Calculated properties

At the DFT (LDA) level, SnS2O6 (Pa-3, #205) shows a V/N of 13.3 Å^3/atom.
At the DFT-r2SCAN level, PbZrO3 (P4mm) shows a V/N of 14.6 Å^3/atom. Measurements on PbZrO3 (Pbam) find a volume of 14.27 Å³/atom (100 K, diffraction).
At the DFT-PBE level, SrSc2PbO6 (R32, #155) shows a V/N of 13.6 Å^3/atom.
At the DFT-PBE level, PbSc2B2O7 (R32, #155) (+2% axial strain in the [0001] direction) shows a V/N of 17.2 Å^3/atom.
According to DFT-r2SCAN, InGaPAs (R3m, #160) (+0.75% axial strain in the [0001] direction) has a V/N of 24.4 Å^3/atom.
According to PET-OMat-S (machine-learned potential), LaNbC2 (R-3m) has a V/N of 14.8 Å^3/atom.
According to r2SCAN+D3(BJ), CuAlI4 (P2/m) (at 1.5 GPa) has a V/N of 29.1 Å^3/atom.
According to DFT-PBE, InGaN2 (P63mc) (at 8 GPa) has a V/N of 12.4 Å^3/atom.
At the AM05 level, rocksalt silver fluoride (Fm-3m, #225) ((110)-plane biaxial strain: +1%) shows a V/N of 14.8 Å^3/atom. In the lab, unstrained AgF (Fm-3m) shows a volume of 14.89 Å³/atom (diffraction).
At the DFT-r2SCAN level, ZnCd5Te6 (P31m, #157) shows a V/N of 34.1 Å^3/atom.
According to DFT-r2SCAN, AlPO4 (I-4) (-0.75% biaxial strain in the (001) plane) has a V/N of 15.2 Å^3/atom. Experiment gives unstrained AlPO4 (I-4) a volume of 12.94 Å³/atom (diffraction).
According to PBE+D3, rutile MgF2 (P42/mnm) has a V/N of 11.4 Å^3/atom. In experiments on MgF2 (P42/mnm), the volume is 10.88 Å³/atom (diffraction).
According to DFT-PBE, body-centered cubic sodium has a V/N of 37.1 Å^3/atom. Experiment gives it a volume of 39.49 Å³/atom (293 K, diffraction).
According to DFT-PBE, AuCo4GaS8 (F-43m, #216) (pressurized to 2 GPa) has a V/N of 16.0 Å^3/atom.
According to DFT-PBE, CdMnS2 (Cm) (+2.4% uniaxial strain along [100]) has a V/N of 23.8 Å^3/atom.
According to DFT-PBEsol, SnSi5C6 (P3m1, #156) ((0001)-plane biaxial strain: -2.4%) has a V/N of 10.8 Å^3/atom.
At the PET-OMAD-S (machine-learned potential) level, alpha-silicon nitride (-1.5% axial strain in the [11-20] direction) shows a V/N of 10.5 Å^3/atom. As measured, unstrained Si3N4 (P31c) has a volume of 10.49 Å³/atom (diffraction).
At the PET-MAD-S 1.6 (machine-learned potential) level, BaCaNb2O6 (P4/mmm) (+0.75% uniaxial strain along [100]) shows a V/N of 13.3 Å^3/atom.
According to DFT-PBEsol, L11 NiCu has a V/N of 10.8 Å^3/atom.
At the rigid-ion Morse (force field) level, Cu2O (cuprous oxide) (Pn-3m, #224) ((111)-plane biaxial strain: +2.4%) shows a V/N of 13.2 Å^3/atom. Experimentally, unstrained Cu2O (Pn-3m) has a volume of 12.96 Å³/atom (diffraction).
According to PET-OMat-S (machine-learned potential), YAl7N8 (P3m1, #156) has a V/N of 11.5 Å^3/atom.
At the DFT-PBE level, LaAsTe (Pnma, #62) ((001)-plane biaxial strain: +1.2%) shows a V/N of 29.3 Å^3/atom. When unstrained LaAsTe (Pnma) is measured, the volume is 28.05 Å³/atom (153 K, diffraction).
According to rigid-ion Morse (force field), ordered Zr0.25Ti0.75O2 (P-4m2, #115) has a V/N of 12.2 Å^3/atom.
At the LAK level, Li2ZnGe (F-43m, #216) shows a V/N of 14.5 Å^3/atom. In the lab, it shows a volume of 14.28 Å³/atom (diffraction).
According to MACE-MPA-0 (machine-learned potential), Ge3Si7 (R3m) (at 1.5 GPa) has a V/N of 20.9 Å^3/atom.
According to DFT-PBE, ordered PbGe0.5Si2.5 (Cmm2, #35) has a V/N of 25.4 Å^3/atom.
At the DFT-PBEsol level, β-FeP4 (C2/c) (-1.5% biaxial strain in the (001) plane) shows a V/N of 13.8 Å^3/atom. In the lab, unstrained FeP4 (C2/c) shows a volume of 14.55 Å³/atom (diffraction).
According to DFT-PBEsol, ordered Sn0.25Si0.75 (R3m, #160) ((0001)-plane biaxial strain: -1.5%) has a V/N of 22.8 Å^3/atom.
According to DFT-r2SCAN, ScNbP2 (Pmc21) has a V/N of 16.1 Å^3/atom.
At the SevenNet-0 (machine-learned potential) level, ordered Hf0.5Ti0.5O2 (Pc, #7) shows a V/N of 11.0 Å^3/atom.
At the rev-vdW-DF2 level, PtMo3Se5Te3 (P3m1, #156) shows a V/N of 22.3 Å^3/atom.
According to PET-OMAD-S (machine-learned potential), TiS (titanium monosulfide) (P-6m2, #187) (-2% axial strain in the [0001] direction) has a V/N of 14.2 Å^3/atom. Experiment gives unstrained TiS (R-3m) a volume of 14.86 Å³/atom (diffraction).